CsCl-type TiRu, -0.8% (001) biaxial strain
functional: PET-OMAD-S (machine-learned potential)
remark: without LO-TO splitting
ω_max(Γ): 223 cm^-1

LaYSc2O6 [P4/mmm]
functional: MACE-MPA-0 (machine-learned potential)
remark: without LO-TO splitting
ω_max(Γ): 796 cm^-1

hexagonal CdTe, -0.5% (0001) biaxial strain
functional: PBEsol
remark: without LO-TO splitting
ω_max(Γ): 145 cm^-1
experiment: unstrained CdTe (F-43m): highest zone-centre phonon = 141 cm⁻¹ (Raman scattering)

tetragonal LuNaSSe [I4_1md, no. 109], under uniaxial strain of +1.5% in the [110] direction, other dimensions fixed
functional: PBE
remark: without LO-TO splitting
ω_max(Γ): 253 cm^-1